Calculations on hexagonal molybdenum monophosphide with GGA-PBE yield an atomic volume of 14.5 A^3/atom. Experimentally, it has a volume of 14.35 Å³/atom (diffraction).

With AM05, we obtain for GeBi₂SeTe₃ [Imm2, orthorhombic] an atomic volume of 32.4 A^3/atom.

Calculations on Hg2HfZrSi2 [P-3m1] with SevenNet-l3i5 (machine-learned potential) (remark: doubtful: it relaxed to a cell whose proportions differ from the given one's by over 8%) yield an atomic volume of 19.4 A^3/atom.

With GGA-PBEsol, we obtain for Pb2ZrTiO6 [Pmm2] (at 15 GPa) an atomic volume of 12.3 A^3/atom.